First-principles data

Calculations on orthorhombic TiIrO4 in Cmmm (+1% uniaxial strain along [001]) with GGA-PBEsol yield an average volume per atom of 10.6 Å3/atom. With r²SCAN, we obtain for rhombohedral FeCo3Ni in R3m an average volume per atom of 11.0 Å3/atom. Calculations on La2MnAlO6 in P4/mmm (at 8 GPa) with CHGNet 0.3.0 (machine-learned potential) yield an average volume per atom of 11.2 Å3/atom. In experiments on CsPd2F5 (Imma), the volume is 17.03 Å³/atom (diffraction). Calculations on CsPd2F5 in Imma with PET-MAD-S 1.6 (machine-learned potential) yield an average volume per atom of 17.4 Å3/atom.